DFT results

Formula	Symmetry	Case	Functional	Remark	Result	measured
ZnCd₄S₂Te₃	No. 160	-	DFT-r2SCAN	-	volume 29.8 Å³/atom	-
Cd5ZnSe2Te4	P3m1	-	vdW-DF-C09	-	hole mass (harmonic mean over directions) 0.152 m_e	-
Ti₂GaGe₃	No. 38	(001)-plane biaxial strain: +0.8%	PET-OMAD-S (machine-learned potential)	-	volume 15.7 Å³/atom	-
CuGaW₂O₆	No. 146	(0001)-plane biaxial strain: +1.6%	PBEsol+DMFT	-	largest lasting moment of a d shell in the paramagnet 0.003 μB; largest instantaneous moment of a d shell 0.208 μB; mass enhancement of the quasiparticles 1.000	-
Ba2TlNbO6	Fm-3m	-	SevenNet-l3i5 (machine-learned potential)	-	longitudinal speed of sound in a polycrystal 5.155 km/s; transverse speed of sound in a polycrystal 2.729 km/s; elastic Debye temperature 362.5 K	-
LuTi2TaO8	I-4m2	-	DFT-PBEsol	-	shear modulus (Hill average) 61.31 GPa; Young's modulus (Hill average) 166.9 GPa; elastic constant C11 341.0 GPa; elastic constant C12 103.8 GPa; elastic constant C13 131.8 GPa	-
Pb₄SnSTe₄	No. 166	(101̄0)-plane biaxial strain: -1%	DFT-PBEsol	-	calculated band gap 0.24 eV	-
HfNbGe₂	No. 166	-	DFT-PBEsol	-	density of states within about 0.2 eV of the Fermi level 0.554 states/eV per atom; mean Fermi velocity 4.077 10⁵ m/s; shear modulus (Hill average) 57.91 GPa; Young's modulus (Hill average) 152.6 GPa; elastic constant C11 216.0 GPa; elastic constant C12 79.78 GPa	-
B2 CoGa	-	-	PET-OMAD-S (machine-learned potential)	-	volume 11.5 Å³/atom	volume = 11.98 Å³/atom (diffraction)
PtIr₂Cu₃	No. 187	-	DFT-HSE06	without LO-TO splitting	top optical phonon 228 cm-1	-
Ba₆SnGeO₂	No. 225	-	DFT-r2SCAN	-	highest zone-centre vibration of the computed cell 304.7 cm⁻¹	-
AgCuAl₂	No. 186	-	DFT-HSE06	-	calculated band gap 0.00 eV	-
spinel Si₃N₄	-	uniaxial strain ε = +3% along [111]	LAK	-	energy relative to the unstrained cell 17.44 meV/atom; uniaxial stress, positive in tension 22.40 GPa	-
Sb₄Se₃	No. 62	pressurized to 1 GPa	r²SCAN+D3(BJ)	-	lattice constant a 9.428 Å; lattice constant b 8.432 Å; lattice constant c 10.76 Å; density 5.622 g/cm³; mean distance to the nearest neighbour 2.583 Å; shortest distance from Sb to its first shell of neighbours 2.559 Å	-
ScGe₂SbSe₄S	No. 8	-	DFT-r2SCAN	-	mean electron mass 0.26 m_e	-
Ge₂PtSe₂S₄	No. 8	-	r²SCAN-L	-	mean electron mass 0.49 m_e	-